DFT results

PbCdSnTe3 (P3m1, trigonal), (11-20) facet, 6.6 Å thick layer
functional: GGA-PBEsol
remark: doubtful: the cell's symmetry or starting geometry may have kept it from a lower structure
surface energy γ: 0.41 J m⁻²

LaIr3B2 (P6/mmm, hexagonal)
functional: r²SCAN
average DOS within approximately ±0.4 eV of the Fermi level: 0.347 states/eV per atom
maximum phonon frequency at Γ (simulation cell): 682.0 cm-1

zinc-blende AlAs (F-43m), (110) surface, 8.1 Å film
functional: GGA-PBE
electron affinity (EA): 4.19 eV
expt.: AlAs (F-43m): electron affinity = 3.5 eV (300 K)

Zn2SiO4 (Pbam, orthorhombic)
functional: GGA-PBEsol
computed VBM–CBM gap: 2.35 eV
expt.: Zn2SiO4 (willemite, R-3): band gap = 5.4 eV

WMoO6 (P4cc), Ta substituting for W, 1 in 4
functional: GGA-PBE
lattice parameter along the a axis: 5.356 angstrom
cell parameter along the c axis: 8.130 angstrom
average distance from the dopant site to its 5 nearest neighbors: 1.945 angstrom
volumetric strain based on volume per atom: 2.765 %

WSSe, Br substituting for S in a sheet, 1 in 12
functional: GGA-PBE
remark: doubtful: it includes the strain energy of another functional's geometry
energy of substitution: 2.09 eV

Li3Mg2 (C2/m, monoclinic), (100) facet, 21.6 Å thick layer
functional: GGA-PBE
average DOS within approximately ±0.2 eV of the Fermi level: 0.499 states/eV per atom

ScHO2 (Cmc2_1, orthorhombic), isolated sheet, number of layers: 2
functional: rev-vdW-DF2
remark: doubtful
electron affinity (EA): 1.54 eV

MgCd2PAs (P3m1, trigonal), (11-20) facet, 4.2 Å thick layer
functional: HSE06@PBE
electron affinity (EA): 3.74 eV

CaMnSi (P4/nmm, tetragonal), (100) facet, 7.9 Å thick layer
functional: DFT-LDA
remark: doubtful: it includes the strain energy of another functional's geometry
surface energy γ: 1.34 J m⁻²

InB2PAs2 (P3m1, trigonal)
functional: r²SCAN
average DOS within approximately ±0.4 eV of the Fermi level: 0.064 states/eV per atom

HgZnSe2 (R3m, rhombohedral), (11-20) facet, 10.4 Å thick layer
functional: GGA-PBEsol
IP: 5.47 eV

SnSi5C3Ge3 (Cm, monoclinic)
functional: GGA-PBE
average DOS within approximately ±0.4 eV of the Fermi level: 0.134 states/eV per atom

zinc-blende GaAs (F-43m)
functional: GFN1-xTB (tight binding)
shear modulus (VRH average): 26.15 GPa
modulus of elasticity (Hill average): 67.92 GPa
C11: 82.70 GPa
C12: 43.02 GPa
C44: 31.45 GPa
isotropic Poisson ratio (VRH): 0.299
expt.: shear modulus = 46.6 GPa, Young's modulus = 120 GPa (zincblende), C11 = 118.8 GPa (single crystal, 298 K, adiabatic), C12 = 53.72 GPa (β-ZnS type, single crystal, 298 K), C44 = 59.4 GPa (zinc blende), Poisson's ratio = 0.29 (sphalerite)

Li2TaNbO6 (R3, rhombohedral)
functional: MACE-MPA-0 (machine-learned potential)
V/N: 11.0 Å³ per atom

CuSnAs2 (I-42d), (110) surface, 4.1 Å film
functional: MACE-MPA-0 (machine-learned potential)
surface energy γ: 0.50 J m⁻²

NbMoGe4 (Pmc2_1, orthorhombic), V_Mo (q = 0), 24-atom supercell
functional: GGA-PBE
average DOS within approximately ±0.4 eV of the Fermi level: 0.426 states/eV per atom

HfZrSi2O8 (I-4, tetragonal), Hf_Si (q = 0) (site 2 of 2), 24-atom supercell
functional: PW91
computed largest gap near EF: 4.381 eV
computed gap between the highest occupied and lowest unoccupied levels: 4.381 eV

LaSbTe (P4/nmm), neutral La vacancy, 24-atom cell, from the pure elements
functional: GGA-PBEsol
defect formation enthalpy ΔHf: 6.05 eV

ZrNBr (R-3m)
functional: PBE+D3(BJ)
lattice parameter along the a axis: 3.635 angstrom
cell parameter along the c axis: 29.20 angstrom
mass per unit volume: 5.522 g/cc
mean nearest-neighbor separation: 2.390 angstrom
average interlayer distance d: 9.732 angstrom
expt.: a = 3.64, c = 29.27 Å (single crystal, single-crystal X-ray diffraction)

NbP (I4_1md, tetragonal), (110) facet, 7.1 Å thick layer
functional: r²SCAN
surface energy γ: 2.27 J m⁻²

HfZrNbN3 (C2)
functional: r²SCAN
average DOS within approximately ±0.4 eV of the Fermi level: 0.325 states/eV per atom

fluorite CdF2 (Fm-3m)
functional: DFT-LDA
computed largest gap near EF: 2.940 eV
computed gap between the highest occupied and lowest unoccupied levels: 2.940 eV
expt.: band gap = 7.8 eV (an indirect gap, at an unstated temperature)

cristobalite-like GeSe2 (I-42d, tetragonal), (110) facet, 8.2 Å thick layer
functional: HSE06@PBE
IP: 6.67 eV

BiSbSeTe2 (Pm, monoclinic), isolated sheet, layer number N = 1
functional: HSE06@PBE
remark: doubtful
IP: 5.79 eV

Se (P3_121, trigonal), Se_i (q = 0), supercell size: 27 atoms, reference: pure elements
functional: PBE+D3(BJ)
remark: doubtful: it includes the strain energy of another functional's geometry
defect formation enthalpy ΔHf: 2.10 eV

GaAlN2 (Pmn2_1, orthorhombic), (100) facet, 7.9 Å thick layer
functional: HSE06@PBE
computed min. direct gap: 3.341 eV

Ag2Cd (Immm, orthorhombic)
functional: optB88-vdW
remark: doubtful: it includes the strain energy of another functional's geometry
ΔEf: -0.05 eV per atom

Ca2ZnGe3H2 (Pm), Li substituting for Ca (site 1 of 2), 1 in 8
functional: GGA-PBE
lattice parameter along the a axis: 4.871 angstrom
lattice parameter b: 4.070 angstrom
cell parameter along the c axis: 7.222 angstrom
average distance from the dopant site to its 3 nearest neighbors: 2.466 angstrom
volumetric strain based on volume per atom: 0.141 %

TaMoS3Se (P3m1, trigonal), Mo_Ta (q = 0), supercell size: 24 atoms, reference: pure elements
functional: r²SCAN
remark: doubtful: it includes the strain energy of another functional's geometry
defect formation enthalpy ΔHf: 0.50 eV

Sr2H2ClBr (P4mm, tetragonal)
functional: PBE+D3
computed largest gap near EF: 3.833 eV
computed gap between the highest occupied and lowest unoccupied levels: 3.833 eV

alpha-SnO (P4/nmm), sheet, 1 layer
functional: rVV10
IP: 5.59 eV
expt.: SnO (P4/nmm): ionisation energy = 4.65 eV (film, p-type, measured in air, photoelectron spectroscopy in air)